Simulation summary

WC run on L10 RhMn finished: magnetization M = 0.00 μB per atom
r2SCAN run on Sc2SbS (R-3m) finished: cell volume per atom = 21.3 A^3/atom
TPSSh run on Mg3Al2O6 (R3m) finished: calculated Eg = 4.75 eV
PBEsol run on Zn3SSeTe (Imm2) finished: lattice parameter along the a axis = 4.036 Å, length of lattice vector b = 4.038 Å, c = 16.96 Å, density ρ = 5.224 g/cc, average nearest-neighbour interatomic distance = 2.431 Å
r2SCAN run on BaSrNb4O12 (P2/m) finished: average electron effective mass = 0.87 m₀
PBEsol run on CeCoSb2 (cerium cobalt antimonide) (P4/nmm), biaxial ε∥ = +1.6%, (110) plane finished: cell volume per atom = 22.3 A^3/atom
PBEsol run on intermetallic Ag5Ni3 (P2/m) finished: cell volume per atom = 14.3 A^3/atom
PBEsol run on BeMg2SSe2 (Imm2) (remark: doubtful) finished: orientationally averaged effective hole mass (harmonic average) = 0.516 m₀
PBEsol run on TiRuFeGe (F-43m) (remark: doubtful: two programs disagree under PBEsol) finished: real part of the complex refractive index at 589 nm = 5.232, extinction coefficient at 193 nm = 2.094
PBEsol run on monoclinic aluminum orthoniobate (C2/m), under uniaxial strain of +0.8% in the [010] direction finished: cell volume per atom = 11.8 A^3/atom
HSE06+D3 run on C10H6B2F4N4 (C2/m) (remark: doubtful) finished: orientationally averaged effective hole mass (harmonic average) = 2.186 m₀
evGW0@r2SCAN run on In3AsS3 (Cm) finished: strong optical absorption onset E_onset at 10 μm⁻¹ = 3.176 eV, reflectivity R(λ = 589 nm) = 20.64 %, real part of the complex refractive index at 589 nm = 2.662, extinction coefficient at 589 nm = 0.074, real part of the complex refractive index at 193 nm = 2.496, extinction coefficient at 193 nm = 1.894
mBEEF run on Mg4CoSTe4 (I-4) finished: magnetization M = 0.30 μB per atom
PBEsol run on Pt4ZnO8 (platinum zinc oxide) (R-3m) finished: cell volume per atom = 13.0 A^3/atom
MACE-MPA-0 (machine-learned potential) run on intermetallic NiAgCu3 (Cm) finished: heat of formation = 0.10 eV/atom
r2SCAN+D3(BJ) run on C9H5F3MoO3 (P1) finished: cell volume per atom = 11.7 A^3/atom [experiment: volume 12.06 Å³/atom (123 K, diffraction)]
LDA run on MgV2O2F8 (C2/m), +2% biaxial strain in the (001) plane finished: calculated Eg = 3.40 eV
MACE-MPA-0 (machine-learned potential) run on V3PdN (vanadium palladium nitride) (Pm-3m) finished: isotropic shear modulus μ (Hill approximation) = 81.94 GPa, VRH-averaged elastic modulus E = 217.8 GPa, c11 = 340.1 GPa, c12 = 148.9 GPa, c44 = 73.91 GPa, Poisson's ratio (Voigt–Reuss–Hill average) = 0.329
PBEsol run on MgHg2Zn2Te5 (C2221) (remark: doubtful: it relaxed to a cell whose proportions differ from the given one's by over 8%) finished: orientationally averaged effective hole mass (harmonic average) = 0.113 m₀, energy difference ΔE with respect to the I-4m2 ordered configuration = -0.388 meV atom⁻¹
r2SCAN run on SrSi4O9 (P-6c2) finished: Debye temperature from elastic constants = 695.9 K
r2SCAN run on W5Mo (C2/m), +3.6% biaxial strain in the (100) plane, other dimensions held finished: electronic DOS in a window of about ±0.2 eV centered on the Fermi energy = 0.440 states/eV per atom, strain energy = 86.24 meV atom⁻¹, ⟨σ∥⟩ (tension positive) = 22.55 GPa
PBEsol+D3(BJ) run on C2H12In2N2 (P21/c) (remark: doubtful: it includes the strain energy of another functional's geometry) finished: heat of formation = -0.08 eV/atom
PBEsol run on intermetallic Ta4RuFe3 (P4/mmm) finished: magnetization M = 0.41 μB per atom
PBEsol run on intermetallic Pt4CuAl5 (P4/mmm) (remark: doubtful) finished: reflectivity R(λ = 589 nm) = 63.73 %, extinction coefficient at 589 nm = 3.644
LAK run on CoCu (R-3m), at 10 GPa finished: electronic DOS in a window of about ±0.2 eV centered on the Fermi energy = 0.438 states/eV per atom, Fermi velocity averaged over the Fermi surface = 5.828 10⁵ m/s, spin polarization near the Fermi level = -43.15 %, maximum local spin moment = 1.926 μB
r2SCAN run on Ac2NOCl (P3m1) (remark: without LO-TO splitting) finished: highest-frequency Γ mode without LO–TO splitting = 490 1/cm
HSE12s run on ordered Ag2In0.5Ga0.5 (Cmcm) finished: cell volume per atom = 18.5 A^3/atom
HSE06 run on MgPbP2 (magnesium lead phosphide) (I-42d) finished: lattice parameter along the a axis = 5.952 Å, c = 11.84 Å, density ρ = 4.649 g/cc, average nearest-neighbour interatomic distance = 2.559 Å, shortest Pb nearest-neighbour distance = 2.599 Å, distance from Pb to its farthest first-shell neighbor = 2.599 Å
SOGGA run on MgZnLa2Ge2 (magnesium zinc lanthanum germanide) (Immm), in the MgZnLa2Sn2 lattice finished: electronic DOS in a window of about ±0.2 eV centered on the Fermi energy = 0.512 states/eV per atom
LDA+SOC run on intermetallic NpAl3 (Pm-3m), uniaxial ε_[110] = +4.5%, ε⊥ = 0 (remark: not the ground state) finished: electronic DOS in a window of about ±0.2 eV centered on the Fermi energy = 1.416 states/eV per atom, maximum local spin moment = 2.952 μB, largest magnitude of the atomic orbital moment μL = 3.143 μB [experiment: unstrained NpAl3 (AuCu3 type, Pm-3m): ordered moment 1.2 μB (for Np, neutron diffraction or Mössbauer)]
HSE06 run on intermetallic MnCo3Pd (Imm2), biaxially strained by -3.6% in the (010) plane, cell otherwise fixed finished: electronic DOS in a window of about ±0.2 eV centered on the Fermi energy = 0.324 states/eV per atom, spin polarization near the Fermi level = -33.73 %, maximum local spin moment = 3.623 μB
r2SCAN run on Sr2BaAsPO8 (R3m) (remark: doubtful) finished: orientationally averaged effective hole mass (harmonic average) = 2.543 m₀